DFT results

DFT-r2SCAN gives DyPS₄ in No. 142 an atomic volume of 23 Å3/atom. Experiment gives it a volume of 22.92 Å³/atom (diffraction).

DFT-r2SCAN predicts that Ti$_3$PtC$_2$ in No. 194 has a L* (CIELAB colour) of 78, a redness (a*) of 1, a b* value of 9 and a chroma C* of 9.

DFT-r2SCAN predicts that LiGaGeO$_4$ in No. 148 has a nearest-neighbour bond length d(Ge–O) of 1.73 Å, a nearest-neighbour bond length d(Ga–O) of 1.80 Å and a nearest-neighbour bond length d(Li–O) of 1.87 Å.

r²SCAN shifted to the HSE06 gap predicts that BaAuF$_6$ in No. 12 has a calculated absorption onset energy minus bandgap of 0.04 eV, an optical absorption edge at 10 μm⁻¹ (direct transitions only) of 2.67 eV, a direct absorption coefficient at 589 nm of 0.00 per μm and an ideal PCE at 0.5 μm absorber thickness (direct transitions only) of 1.9 %.